{"compound": "TaVO₄(0 1 0)", "space_group": "Cmmm", "system": "6.7 Å thick film", "method": "GGA-PBE", "magnetic moment [μB/atom]": 0.33}
{"compound": "Ni₂CoFeB₂", "space_group": "Fmm2", "method": "LAK", "magnetic moment [μB/atom]": 0.75}
{"compound": "rhombohedral CrBr₃", "method": "DFT-LDA", "magnetic moment [μB/atom]": 0.75, "lab value": "saturation moment per atom 0.75 μB"}
{"compound": "CoRuTaTi", "space_group": "P4mm", "method": "GGA-PBEsol", "magnetic moment [μB/atom]": 0.33}
{"compound": "RhCo", "space_group": "P-6m2", "system": "(11-20) surface, 5.2 Å film", "method": "GGA-PBEsol", "magnetic moment [μB/atom]": 1.48}
{"compound": "alpha-MnTe(10-10)", "system": "7.3 Å thick film", "method": "GGA-PBE", "remark": "not the ground state", "magnetic moment [μB/atom]": 2.05}
{"compound": "CoMnBa₂O₆", "space_group": "P-3m1", "method": "HSE", "remark": "doubtful: the run may have ended in a false, metastable or unconverged electronic or spin state", "magnetic moment [μB/atom]": 0.20}
{"compound": "molysite (FeCl3)", "space_group": "R-3", "system": "sheet, 2 layers", "method": "HSE", "remark": "not the ground state", "magnetic moment [μB/atom]": 1.25}
{"compound": "VOF", "space_group": "Pmmn", "system": "atomically thin sheet, 2-layer slab", "method": "PBE+D3(BJ)", "magnetic moment [μB/atom]": 0.67}
{"compound": "Co₆Ru", "space_group": "C2/m", "method": "GGA-PBEsol", "magnetic moment [μB/atom]": 1.15}
{"compound": "SbVTe4", "system": "sheet", "method": "GGA-PBEsol", "magnetic moment [μB/atom]": 0.17}
{"compound": "CeTe", "system": "film with its surfaces parallel to the (110) planes, ≈8 Å thick, Ce → Y substitution at the outermost Ce sites", "method": "DFT-LDA", "magnetic moment [μB/atom]": 0.17}
{"compound": "FeTiSb₄", "space_group": "I422", "method": "GGA-PBE", "magnetic moment [μB/atom]": 0.37}
{"compound": "half-Heusler PtMnSb(1 1 0)", "system": "8.8 Å thick film", "method": "GGA-PBEsol", "magnetic moment [μB/atom]": 1.37}
{"compound": "Al₃Cu₂", "system": "film with its surfaces parallel to the (0001) planes, ≈10 Å thick, Al → Ta substitution at the outermost Al sites", "method": "GGA-PBEsol", "magnetic moment [μB/atom]": 0.21}
{"compound": "Ti3AlCrN5", "space_group": "Cm", "method": "r²SCAN", "magnetic moment [μB/atom]": 0.13}
{"compound": "Cr₂CdSe₄ spinel", "method": "DFT-LDA", "magnetic moment [μB/atom]": 0.86, "lab value": "saturation moment per atom 0.849 μB (spinel, single crystal, 4.2 K, flux grown)"}
{"compound": "B2 RhMn", "method": "GGA-PBEsol", "magnetic moment [μB/atom]": 2.01}
{"compound": "FeNi(11-20)", "space_group": "R-3m", "system": "4.9 Å thick film", "method": "GGA-PBEsol", "magnetic moment [μB/atom]": 1.72}
{"compound": "Ni₂FeMn", "space_group": "Pmmm", "method": "WC", "magnetic moment [μB/atom]": 0.96}
{"compound": "B27 FeB(0 0 1)", "system": "7.9 Å thick film", "method": "GGA-PBEsol", "magnetic moment [μB/atom]": 0.81}
{"compound": "Ni", "space_group": "Fm-3m", "method": "GGA-PBE", "magnetic moment [μB/atom]": 0.61, "lab value": "saturation moment per atom 0.6 μB (fcc)"}
{"compound": "FeLiAs", "space_group": "P4/nmm", "method": "r²SCAN", "magnetic moment [μB/atom]": 0.74}
{"compound": "Fe2SnGe", "space_group": "P-6m2", "method": "GGA-PBE", "magnetic moment [μB/atom]": 0.70}
{"compound": "Co", "system": "film with its surfaces parallel to the (110) planes, approximately 9 Å thick", "method": "GGA-PBE", "magnetic moment [μB/atom]": 1.69}
{"compound": "L12 Pt₃V(1 1 1)", "system": "9.1 Å thick film", "method": "r²SCAN", "magnetic moment [μB/atom]": 0.29}
{"compound": "NiAg3", "system": "(111) film, about 9 Å thick, with Pt for the outermost Ag", "method": "WC", "magnetic moment [μB/atom]": 0.19}
{"compound": "NiFeB₂", "system": "film with its surfaces parallel to the (010) planes, film thickness ~7 Å, plane indexed on the ordered lattice", "method": "r²SCAN", "magnetic moment [μB/atom]": 0.43}
{"compound": "Ni₂Pt", "system": "film with its surfaces parallel to the (001) planes, t_film ≈ 12 Å, surface ∥ parent {110}_cubic", "method": "r²SCAN", "magnetic moment [μB/atom]": 0.71}
{"compound": "Sr2CrReO6", "space_group": "Fm-3m", "method": "PW91", "remark": "doubtful", "magnetic moment [μB/atom]": 0.10, "lab value": "Sr2CrReO6 (Fm-3m): saturation moment per atom 0.129 μB (film, magnetometry)"}
{"compound": "TaTiO₄", "space_group": "Cmmm", "method": "GGA-PBEsol", "magnetic moment [μB/atom]": 0.10}
{"compound": "monoclinic Cr₃Te₄", "method": "GGA-PBE", "magnetic moment [μB/atom]": 1.42, "lab value": "saturation moment per atom 0.857 μB (approximate, printed per Cr atom)"}